Simulation summary

Q: What does DFT-r2SCAN give for Hf2Ni3Al9 [C2/c]?
A: The number of electrons in occupied 5d states per Hf atom is 3.4, the occupied Hf 5d band centre relative to EF is -2.71 eV, the number of electrons in occupied 3d states per Ni atom is 8.9, the occupied Ni 3d band centre relative to EF is -3.04 eV, the number of electrons in occupied 3p states per Al atom is 2.2 and the occupied Al 3p band centre relative to EF is -4.47 eV.

Q: What does DFT-r2SCAN give for YRhPd2Ga4 [R-3m]?
A: The absorptive part of the interband relative permittivity at 3 eV is 12 and the absorptive part of the interband relative permittivity at 5 eV is 7.5.

Task: estimate the DFT-r2SCAN result for Nb2 O23 Rb4 Si8 [P-1].
Answer: bulk modulus K 46 GPa

Q: What does DFT-r2SCAN give for intermetallic La3Au4In4 [Immm]?
A: The number of electrons in occupied 5d states per La atom is 2.2, the occupied La 5d band centre relative to EF is -2.34 eV, the number of electrons in occupied 4f states per La atom is 0.2, the occupied La 4f band centre relative to EF is -1.87 eV, the number of electrons in occupied 5d states per Au atom is 9.5 and the occupied Au 5d band centre relative to EF is -5.06 eV.

Task: estimate the DFT-r2SCAN result for As1 La1 Ni1 Rh1 Sn1 [P4/nmm].
Answer: number of electrons in occupied 5d states per La atom 2.1, occupied La 5d band centre relative to EF -2.61 eV, number of electrons in occupied 4f states per La atom 0.2, occupied La 4f band centre relative to EF -1.77 eV, number of electrons in occupied 3d states per Ni atom 8.9 and occupied Ni 3d band centre relative to EF -1.66 eV

Q: What does r2SCAN+rVV10 give for C12H14CoN4O6 [P-1]?
A: The mean atomic volume is 9.1 A^3/atom.
Experimentally, it has a volume of 9.93 Å³/atom (273 K, diffraction).

Q: What does r2SCAN+rVV10 give for Tl2ZnSe4 [I-4]?
A: The formation energy per atom is -0.40 eV per atom.

Q: What does DFT-r2SCAN give for Li2BaAsH [Cmcm]?
A: The CBM effective mass is 0.47 m_e.

Q: What does DFT-r2SCAN give for BaZr(BO3)2 [R-3]?
A: The m* of holes parallel to the (001) plane is 2.4 m_e and the mh* along c is 12 m_e.

Task: estimate the r2SCAN+rVV10 result for tantalum pentafluoride (TaF5) [C2/c].
Answer: formation energy per atom -3.41 eV per atom
In the lab, TaF5 (monoclinic, C2/m) shows a formation enthalpy of -1903.3 kJ/mol (298 K).

Task: estimate the DFT-r2SCAN result for Zr3In [I4/mmm].
Answer: absorptive part of the interband relative permittivity at 0.5 eV 63, absorptive part of the interband relative permittivity at 0.75 eV 52, absorptive part of the interband relative permittivity at 1 eV 41, absorptive part of the interband relative permittivity at 1.25 eV 32, absorptive part of the interband relative permittivity at 1.5 eV 23 and absorptive part of the interband relative permittivity at 2 eV 23

Task: estimate the DFT-r2SCAN result for B2 F10 H1 Pr1 [P21/m].
Answer: electron density-of-states effective mass 4.6 m_e, effective DOS Nc (T = 300 K) 2.5e+20 cm⁻³, E_CB2 − E_CB1 0.12 eV, effective mass of holes 5.7 m_e, valence-band density-of-states effective mass 10 m_e and effective density of states for holes at room temperature 8e+20 cm⁻³

Task: estimate the DFT-r2SCAN result for intermetallic CoNi4Rh4 [I4/mmm].
Answer: reflectance (λ = 450 nm) 69 %, reflectance (λ = 550 nm) 72 %, reflectance (λ = 633 nm) 72 % and reflectance (λ = 650 nm) 72 %

Task: estimate the DFT-r2SCAN result for intermetallic CaNi2Ga5 [Immm].
Answer: absorptive part of the interband relative permittivity at 0.5 eV 42, absorptive part of the interband relative permittivity at 0.75 eV 40, absorptive part of the interband relative permittivity at 1 eV 46, absorptive part of the interband relative permittivity at 1.25 eV 35, absorptive part of the interband relative permittivity at 1.5 eV 30 and absorptive part of the interband relative permittivity at 2 eV 20

Task: estimate the r2SCAN+rVV10 result for YbPo [Fm-3m].
Answer: L* value 55, CIELAB a* (+ red, − green) 1, CIE b* -9 and chroma C* 9

Q: What does r2SCAN shifted to the HSE06 gap give for potassium lithium zirconium oxide (KLiZrO3) [Cmcm]?
A: The n(0) is 1.82, the electronic dielectric constant is 3.32, the 589 nm refractive index is 1.85, the double refraction at long wavelengths is 0.138, the Δn(589 nm) is 0.149 and the Abbe number (νd) is 40.

Task: estimate the DFT-r2SCAN result for cerium diphosphide (CeP2) [P21/c].
Answer: site-resolved magnetic moment (Ce) 0.90 Bohr magnetons

Task: estimate the r2SCAN+rVV10 result for chromium molybdenum telluride (CrMoTe4) [P1] (remark: metallic, and in good metals electrons carry most of the heat).
Answer: Pugh's ratio B/G 1.92, longitudinal elastic wave velocity (vl) 2.81 km s⁻¹, sound velocity vT (shear mode) 1.56 km s⁻¹, mean sound speed 1.74 km s⁻¹, Debye temperature TD 174 K and minimum lattice thermal conductivity 0.38 W/m·K

Task: estimate the r2SCAN+rVV10 shifted to the HSE06 gap result for rubidium cerium tin selenide (RbCeSnSe3) [P21/m].
Answer: calculated absorption onset relative to the band gap 0.16 eV, direct absorption onset at α = 10 μm⁻¹ 3.00 eV, coefficient of direct absorption for 589 nm light 0.83 per μm and ideal PCE at 0.5 μm absorber thickness (direct transitions only) 20.8 %

Task: estimate the r2SCAN+U shifted to the HSE06 gap result for Nd3FeO6 [Cmc21].
Answer: index of refraction along a at a wavelength of 589 nm 2.02, refractive index along the b axis at 589 nm 2.02 and refractive index for 589 nm light polarised parallel to the c-axis 2.05

Q: What does r2SCAN + spin-orbit coupling give for C7H6BrCl [Pna21]?
A: The valence-band spin-splitting energy is 0.00 meV and the CB spin splitting is 0.00 meV.

Task: estimate the DFT-r2SCAN result for La2 Mg1 O12 Ru2 Sr4 [P4/nmm].
Answer: minimum magnesium–oxygen bond distance d_min 1.94 Å, minimum ruthenium–oxygen bond distance d_min 1.94 Å, minimum lanthanum–oxygen bond distance d_min 2.33 Å and minimum strontium–oxygen bond distance d_min 2.34 Å

Task: estimate the DFT-r2SCAN result for intermetallic Hf2RhAu [C2/m].
Answer: formation energy per atom -0.77 eV per atom

Task: estimate the DFT-r2SCAN result for Y2AgAu3 [P4mm].
Answer: stiffness matrix element C11 125 GPa, stiffness matrix element C12 82.0 GPa, stiffness matrix element C13 74.5 GPa, stiffness matrix element C33 193 GPa, stiffness matrix element C44 27.8 GPa and stiffness matrix element C66 70.7 GPa

Q: What does r2SCAN+rVV10 give for copper tin chloride (Cu2SnCl6) [R-3]?
A: The mean atomic volume is 22.4 A^3/atom.

Task: estimate the r2SCAN+rVV10 result for RbDy2Cl7 [Pnma] (remark: 4f levels left out).
Answer: dE_g/dP -54.3 meV/GPa, calculated band gap volume deformation potential 1.09 eV and bulk modulus 20.0 GPa

Task: estimate the DFT-r2SCAN result for intermetallic Y3Rh2AuZn3 [P-62m].
Answer: mean atoms-in-molecules (AIM) charge on Y 1.67 e, mean atoms-in-molecules (AIM) charge on Rh -1.67 e, mean atoms-in-molecules (AIM) charge on Au -1.34 e and mean atoms-in-molecules (AIM) charge on Zn -0.12 e

Task: estimate the DFT-r2SCAN result for La3RhAl3Si2 [P-62m].
Answer: absorptive part of the interband relative permittivity at 3 eV 19 and absorptive part of the interband relative permittivity at 5 eV 8.0

Task: estimate the DFT-r2SCAN result for orthorhombic SrCuO2.
Answer: number of electrons in occupied 3d states per Cu atom 9.2, occupied Cu 3d band center relative to the valence band maximum -2.85 eV, number of electrons in occupied 2p states per O atom 5.2 and occupied O 2p band center relative to the valence band maximum -3.17 eV

Q: What does r2SCAN+rVV10 give for rubidium barium tin phosphide (Rb4Ba2SnP4) [Cc]?
A: The number of electrons in occupied 4p states per Rb atom is 6.0, the occupied Rb 4p band center relative to the valence band maximum is -11.77 eV, the number of electrons in occupied 5p states per Ba atom is 6.0, the occupied Ba 5p band center relative to the valence band maximum is -13.23 eV, the number of electrons in occupied 5s states per Sn atom is 1.3 and the occupied Sn 5s band center relative to the valence band maximum is -7.57 eV.

Task: estimate the DFT-r2SCAN result for lanthanum nickel tin antimonide (LaNi2SnSb) [P4/nmm].
Answer: density of states at the Fermi level with spin-orbit coupling 0.47 per eV per atom

Q: What does r2SCAN+rVV10 give for silver copper chloride (AgCu2Cl6) [P-1]?
A: The mh* at 5° from [1−1−1] is 1.1 m_e, the mh* at 18° from [1−11] is 6.4 m_e and the mh* at 11° from [11−1] is 19 m_e.